DFT results

crystal & symmetry & measured & theory & result \\
\hline
MgMn$_6$Sn$_6$ & P6/mmm & ordered moment = 2.32 μB (powder, for Mn, 2 K, neutron diffraction) & PBEsol & density of states within about 0.4 eV of the Fermi level 0.610 states/eV per atom; spin polarisation near the Fermi level -29.24 %; largest spin moment on one atom 2.291 μB \\
HfZr$_7$C$_8$ & C2/m & - & r²SCAN & density of states within about 0.4 eV of the Fermi level 0.137 states/eV per atom \\